Compound, Symmetry, Case, Theory, Remark, Result, expt.
HfNi4Au intermetallic, No. 216, "Pd_Ni defect, substitution level 1/16", hybrid DFT (HSE06), -, substitution energy -0.2 eV, -
InGa3As4, Pm, "neutral As vacancy (site 3 of 4), 32-atom cell, from the pure elements", hybrid DFT (HSE06), doubtful: it includes the strain energy of another functional's geometry, formation energy 3.1 eV, -
TaRh3 intermetallic, No. 194, "(0001) slab, slab thickness = 13.3 Å", DFT-PBEsol, -, surface energy 2.7 J/m2, -
V5S4, I4/m, -, MACE-MPA-0 (machine-learned potential), -, volume 14 Å³/atom, volume = 14.47 Å³/atom (diffraction)
molybdenum gallium selenide Mo4GaSe8, No. 119, "Te_Se defect (3-fold site), substitution level 1/16", DFT (r2SCAN), -, mean distance from the doped site to its 3 nearest neighbours 2.612 Å, -
ZnTe, P6422, "Ti substituting for Zn, 1 in 12", evGW0@r²SCAN, "doubtful: the run may have ended in a false, metastable or unconverged electronic or spin state", calculated widest gap near the Fermi level 1.198 eV, "undoped ZnTe (zincblende, F-43m): band gap = 2.3 eV"
scandium gallium oxide Sc9Ga3O2, No. 164, "Vac_Sc⁰ defect (13-fold site), supercell size: 28 atoms", DFT (r2SCAN), -, mean outward shift of the defect site's first shell of neighbours -0.040 Å; largest shift of a host atom 0.332 Å, -
ZrNiSi, P4/nmm, "(001) surface, 6.3 Å film", r²SCAN+rVV10, -, work function 3.0 eV, -
chromium platinum antimonide CrPt6Sb, No. 123, "Cr_Sb⁰ defect, 32-atom cell, chemical potentials of the pure elements", TM, doubtful: it includes the strain energy of another functional's geometry, formation energy 0.0 eV, -
Mg3ZnAl, C2/m, "(110) surface, 8.4 Å film", hybrid DFT (HSE06), doubtful: it includes the strain energy of another functional's geometry, surface energy 0.7 J/m2, -
vanadium pentoxide, No. 9, "H_i⁰ defect, V-rich limit, 28-atom supercell", hybrid DFT (HSE06), doubtful: it includes the strain energy of another functional's geometry, formation energy -0.8 eV, -
ScIn2N3, Immm, "(010) surface, 4.6 Å film", SCAN+rVV10, -, electron affinity 3.5 eV, -
MgZnO2, P-4m2, "neutral Mg vacancy, 32-atom cell", HISS, doubtful, calculated widest gap near the Fermi level 1.531 eV, Mg0.5Zn0.5O (alloy): band gap = 4.5 eV (film)
Ga6 P5 Sb1, No. 8, "Pb_Ga defect (site 1 of 4), substitution level 1/18", DFT-PBEsol, -, substitution energy 1.5 eV, -
Cu4 K2 Nb2 Se7 Te1, No. 8, distant pair, DFT-PBEsol, -, interaction energy of the pair (negative for attraction) 0.001 eV, -
germanium monoxide, -, isolated sheet, DFT (r2SCAN), -, electron affinity 2.9 eV, -
calcium iridium oxide CaIrO4, No. 14, "(010) slab, slab thickness = 7.7 Å", r²SCAN+D3(BJ)-ATM, -, net magnetic moment 0.2 μB/atom, -
BaCaZn2Ge2, P-3m1, "(11-20) surface, 4.3 Å film", DFT-PBEsol, -, mean distance to the nearest neighbour 2.708 Å; distance between the film's outermost nuclei 3.603 Å; shortest distance between two atoms 2.480 Å, -
ordered Mo3Sb0.5As0.5, No. 200, -, DFT-PBEsol, -, longitudinal speed of sound in a polycrystal 6.023 km/s; transverse speed of sound in a polycrystal 3.105 km/s; elastic Debye temperature 415.2 K, -
aluminum tin oxide AlSnO3, No. 162, -, hybrid DFT (HSE06), -, calculated band gap 3.5 eV, -
CoPd2, I4/mmm, "(001) surface, 16.6 Å film", hybrid DFT (HSE06), -, work function 4.7 eV, -
FeCoPt2 intermetallic, No. 8, "(010) slab, slab thickness = 8.0 Å", hybrid DFT (HSE06), doubtful: it includes the strain energy of another functional's geometry, surface energy 1.9 J/m2, -
YSc2Pt9 intermetallic, No. 123, "Vac_Pt⁰ defect (site 4 of 4), supercell size: 24 atoms", DFT (r2SCAN), -, mean outward shift of the defect site's first shell of neighbours -0.023 Å; largest shift of a host atom 0.123 Å, -
iron arsenide Fe5As, No. 65, "(010) slab, slab thickness = 11.8 Å", DFT-PBEsol, -, work function 5.1 eV, -
iron trigallide, No. 136, "Hg_Ga defect (3-fold site), substitution level 1/24", DFT (LDA), doubtful: it includes the strain energy of another functional's geometry, substitution energy 1.3 eV, -
Cd3 S2 Te1, No. 156, "(11-20) slab, slab thickness = 6.4 Å", r²SCAN+rVV10, -, electron affinity 3.9 eV, -
arsenic trioxide, -, isolated sheet, WC, -, ionization energy 5.9 eV, -
MnFeGa intermetallic, No. 107, -, hybrid DFT (HSE06), -, net magnetic moment 2.0 μB/atom, -
ZrCuGa, Pnma, -, DFT (r2SCAN), -, calculated band gap 0.0 eV, -
Ge1 Hf1 O8 Ti2, No. 65, -, DFT-PBEsol, -, median energy of the optical transitions 6.301 eV, -
Ti3Ga, Pmmn, -, r²SCAN+rVV10+SOC, -, formation energy -0.4 eV/atom, -
ordered Sr0.5Ca0.5O2, No. 12, "(010) slab, slab thickness = 9.5 Å", hybrid DFT (HSE06), -, surface energy 0.6 J/m2, -